{"formula": "K5PS", "sg": "P4/mmm", "xc": "r2SCAN", "ΔH_f [eV/atom]": -0.71}
{"formula": "Ag2GaScS4", "sg": "I-4", "xc": "LDA", "remark": "doubtful", "directional harmonic mean hole mass ⟨1/m_h*⟩⁻¹ [m_e]": 2.004}
{"formula": "FeIrNi", "sg": "I4mm", "xc": "PBEsol", "K_0 [GPa]": 250}
{"formula": "ZnAlGaSe2STe", "sg": "P1", "xc": "PBEsol+U", "directional harmonic mean hole mass ⟨1/m_h*⟩⁻¹ [m_e]": 0.313}
{"formula": "SrTa2O6", "sg": "C2/m", "xc": "PBEsol", "V/N [Å³/atom]": 14.6, "lab value": "SrTa2O6 (Pnma): volume 13.12 Å³/atom (diffraction)"}
{"formula": "Y3RhGa3Si2", "sg": "P-62m", "xc": "HSE06", "remark": "without LO-TO splitting", "highest phonon wavenumber at q = 0 (without LO–TO splitting) [1/cm]": 314}
{"formula": "hexagonal WSi2", "sg": "P6222", "case": "-1% biaxial strain in the (10-10) plane", "xc": "PBEsol", "V/N [Å³/atom]": 13.1, "lab value": "unstrained WSi2 (I4/mmm): volume 13.48 Å³/atom (diffraction)"}
{"formula": "CdO", "sg": "Fm-3m", "case": "biaxially strained by -1.2% in the (001) plane", "xc": "SCAN", "theoretical VBM–CBM gap [eV]": 0.00, "lab value": "unstrained CdO (rocksalt, Fm-3m): band gap 0.84 eV (300 K, indirect)"}
{"formula": "β-Si3N4", "sg": "P6_3/m", "case": "[0001], [1-100] shear strain component = +1.12%", "xc": "HSE06+BSE", "lowest direct exciton binding energy [eV]": 0.441, "n_BSE(589 nm)": 2.057, "lab value": "Si3N4 (β, P63/m): refractive index 2.05 (at 589 nm, least principal value, depends strongly on additives or impurities); unstrained Si3N4 (γ (spinel type), Fd-3m): exciton binding energy 0.6 eV"}
{"formula": "PbRuTeO6", "sg": "P312", "case": "+2% biaxial strain in the (0001) plane", "xc": "SevenNet-0 (machine-learned potential)", "energy relative to the unstrained structure [meV atom⁻¹]": 5.904, "⟨σ_∥⟩ (tension positive) [GPa]": 3.279}
{"formula": "HfTiCu4In2", "sg": "P4/mmm", "xc": "HSE06", "elastic constant C33 [GPa]": 166.8, "elastic constant C44 [GPa]": 89.09, "isotropic Poisson ratio (VRH)": 0.289, "longitudinal wave speed c_L in a polycrystal [km s⁻¹]": 4.713, "transverse acoustic velocity v_T in polycrystalline form [km s⁻¹]": 2.569, "θ_D from the mean sound velocity [K]": 340.8}
{"formula": "rhombohedral graphite (C)", "case": "under 4.5 GPa", "xc": "r²SCAN+rVV10", "lowest ω_opt(Γ) (< 0 if imaginary) [1/cm]": 870.7}